First-principles data

crystal	space group	system	theory	remark	result	experimental value
Sc3AlIn2F14	Imm2	-	r²SCAN	-	density 4.006 g/cm³; mean distance to the nearest neighbour 2.059 Å; lattice constant a 6.434 Å; lattice constant b 7.950 Å; lattice constant c 10.66 Å; mean distance from the Al site to its 7 nearest neighbours 1.937 Å	-
Nb3TeSe	Cmcm	-	r²SCAN+D3(BJ)	-	density 7.659 g/cm³; mean distance to the nearest neighbour 2.727 Å; lattice constant a 4.854 Å; lattice constant b 17.80 Å; lattice constant c 4.869 Å; mean distance from the Nb site to its first shell of neighbours 2.939 Å	-
W2Ru4IrPt	C2	C2 order	r²SCAN	-	density 16.90 g/cm³; mean distance to the nearest neighbour 2.676 Å; lattice constant a 10.34 Å; lattice constant b 9.444 Å; lattice constant c 7.038 Å; β of the conventional cell 96.27 °	-
V2Mn2FeAl	Cmcm	-	GGA-PBEsol	-	density 6.790 g/cm³; mean distance to the nearest neighbour 2.390 Å; lattice constant a 4.598 Å; lattice constant b 8.163 Å; lattice constant c 7.678 Å; mean distance from the V site to its 16 nearest neighbours 2.764 Å	-
Pt2CuAl4	C2/m	-	r²SCAN	-	density 9.240 g/cm³; mean distance to the nearest neighbour 2.561 Å; lattice constant a 8.825 Å; lattice constant b 3.812 Å; lattice constant c 6.087 Å; β of the conventional cell 99.66 °	-
LaSeI	Pnma	-	HSE	doubtful: the result may have an error that comes from the set-up or the analysis	density 4.294 g/cm³; lattice constant c 14.54 Å; mean distance from the I site to its 12 nearest neighbours 4.225 Å	-
Mg4SnO5	I4	-	r²SCAN	-	density 4.281 g/cm³; mean distance to the nearest neighbour 2.018 Å; lattice constant a 6.579 Å; lattice constant c 5.304 Å; mean distance from the Mg site to its 6 nearest neighbours 2.235 Å	-
ω-molybdenum	-	-	r²SCAN	-	density 9.967 g/cm³; mean distance to the nearest neighbour 2.541 Å; lattice constant a 4.668 Å; lattice constant c 2.541 Å; mean distance from the Mo site to its first shell of neighbours 2.859 Å	Mo (Im-3m): density 10240 kg/m³
TiW4	Fmmm	-	GGA-PBEsol	-	density 16.58 g/cm³; mean distance to the nearest neighbour 2.722 Å; lattice constant a 3.145 Å; lattice constant b 4.478 Å; lattice constant c 22.29 Å; mean distance from the W site to its first shell of neighbours 2.846 Å	-
K2TaAlO6	Fm-3m	-4.5% uniaxial strain along [001]	r²SCAN	-	density 5.454 g/cm³; mean distance to the nearest neighbour 2.056 Å; shortest distance from K to its first shell of neighbours 2.716 Å; longest distance from K to its first shell of neighbours 2.793 Å; mean transverse strain 1.141 %	-
Sr2HfSnO6	C2/m	-	r²SCAN	-	density 7.015 g/cm³; mean distance to the nearest neighbour 2.154 Å; lattice constant a 9.944 Å; lattice constant b 5.752 Å; lattice constant c 5.779 Å; β of the conventional cell 125.5 °	-
Sn6Pb2O	P-3m1	-	GGA-PBEsol	-	density 8.506 g/cm³; mean distance to the nearest neighbour 2.671 Å; lattice constant a 6.807 Å; lattice constant c 5.559 Å; mean distance from the Sn site to its first shell of neighbours 2.475 Å	-
Mo2Ag3Co3	Amm2	-	GGA-PBEsol	-	density 10.27 g/cm³; mean distance to the nearest neighbour 2.471 Å; lattice constant a 4.314 Å; lattice constant b 5.344 Å; lattice constant c 9.712 Å; mean distance from the Ag site to its 12 nearest neighbours 2.743 Å	-
Ti2Rh2ZnGa	C2/m	-	r²SCAN	-	density 8.070 g/cm³; mean distance to the nearest neighbour 2.593 Å; lattice constant a 8.378 Å; lattice constant b 4.213 Å; lattice constant c 5.091 Å; β of the conventional cell 90.24 °	-
FeB2	P6/mmm	-	GGA-PBEsol	-	density 6.077 g/cm³; mean distance to the nearest neighbour 1.900 Å; lattice constant a 3.033 Å; lattice constant c 2.656 Å; mean distance from the Fe site to its 12 nearest neighbours 2.198 Å	a = 3.045, c = 3.035 Å (diffraction)
Ag2ZnGa2S5	Cm	-	r²SCAN	-	density 4.579 g/cm³; mean distance to the nearest neighbour 2.323 Å; lattice constant a 20.08 Å; lattice constant b 3.773 Å; lattice constant c 5.807 Å; β of the conventional cell 106.8 °	-
stannous oxide (SnO)	P-62m	-	r²SCAN	-	density 6.688 g/cm³; mean distance to the nearest neighbour 2.277 Å; lattice constant a 5.946 Å; lattice constant c 3.277 Å; mean distance from the Sn site to its first shell of neighbours 2.439 Å	SnO (tP4, P4/nmm): density 6.45 g/cm³
TiPtSn2S8	P2/m	-	r²SCAN+D3(BJ)	-	density 4.794 g/cm³; mean distance to the nearest neighbour 2.441 Å; lattice constant a 5.772 Å; lattice constant b 7.095 Å; lattice constant c 6.232 Å; β of the conventional cell 90.06 °	-
Mg4Au3Ge	R-3m	-	r²SCAN	-	density 8.923 g/cm³; mean distance to the nearest neighbour 2.813 Å; lattice constant a 4.634 Å; lattice constant c 22.84 Å; mean distance from the Au site to its first shell of neighbours 2.987 Å	-
Au2HgGeS3Se	Cm	-	GGA-PBEsol	-	density 7.668 g/cm³; mean distance to the nearest neighbour 2.347 Å; lattice constant a 8.275 Å; β of the conventional cell 125.7 °	-
CsHg	Pm-3m	-	r²SCAN	-	density 5.989 g/cm³; mean distance to the nearest neighbour 3.916 Å; lattice constant a 4.522 Å; shortest distance from Hg to another atom 3.916 Å	CsHg (KHg type, triclinic, P-1): density 5.91 g/cm³
ScPdNiGa	P63mc	-	r²SCAN	-	density 7.419 g/cm³; mean distance to the nearest neighbour 2.560 Å; lattice constant a 4.162 Å; lattice constant c 8.350 Å; mean distance from the Pd site to its 11 nearest neighbours 2.719 Å	-
WPt2Se4STe	Cm	-	r²SCAN	-	density 8.736 g/cm³; mean distance to the nearest neighbour 2.487 Å; lattice constant a 13.45 Å; lattice constant b 3.580 Å; lattice constant c 8.589 Å; β of the conventional cell 105.2 °	-
Nb2Co4Si3	P-3m1	-	GGA-PBEsol	-	density 7.467 g/cm³; mean distance to the nearest neighbour 2.367 Å; lattice constant a 3.967 Å; lattice constant c 8.253 Å; mean distance from the Si site to its 14 nearest neighbours 2.732 Å	-
Mn3Co4Ge	P4/mmm	-	r²SCAN	-	density 8.470 g/cm³; mean distance to the nearest neighbour 2.461 Å	-
Hf3ZrS8	C2/m	-	HSE06+D3	-	density 5.238 g/cm³; mean distance to the nearest neighbour 2.535 Å	-
gallium antimonide (GaSb)	-	-	GGA-PBEsol	-	density 5.569 g/cm³; mean distance to the nearest neighbour 2.647 Å; lattice constant a 6.113 Å; shortest distance from Ga to another atom 2.647 Å	density 5.619 g/cm³ (sphalerite), a = 6.094 Å (cubic, 298 K)
Sc3InAl2N6	Amm2	-	r²SCAN	-	density 5.003 g/cm³; mean distance to the nearest neighbour 2.086 Å; lattice constant a 4.437 Å; lattice constant b 4.452 Å; lattice constant c 13.03 Å; mean distance from the Al site to its 6 nearest neighbours 2.155 Å	-
YSe5	Cmcm	-	r²SCAN+D3(BJ)	-	density 4.887 g/cm³; mean distance to the nearest neighbour 2.621 Å; lattice constant a 3.939 Å; lattice constant b 15.10 Å; lattice constant c 11.06 Å; mean distance from the Y site to its 8 nearest neighbours 2.902 Å	-
ZnLuAlSeTe3	P1	-	GGA-PBEsol	-	density 5.544 g/cm³; mean distance to the nearest neighbour 2.557 Å; lattice constant a 5.854 Å; lattice constant b 5.926 Å; lattice constant c 7.509 Å; mean distance from the Lu site to its 4 nearest neighbours 2.824 Å	-
BiAgSe2	P-421m	-	GGA-PBEsol	-	density 7.600 g/cm³; mean distance to the nearest neighbour 2.714 Å; lattice constant a 6.842 Å; lattice constant c 4.432 Å; mean distance from the Bi site to its 6 nearest neighbours 2.936 Å	BiAgSe2 (P-3m1): density 7.95 g/cm³ (300 K, X-ray density)
MgInMnCl6	P312	-	r²SCAN	-	density 3.144 g/cm³; mean distance to the nearest neighbour 2.536 Å; lattice constant a 6.418 Å; lattice constant c 6.023 Å; mean distance from the Mn site to its 6 nearest neighbours 2.509 Å	-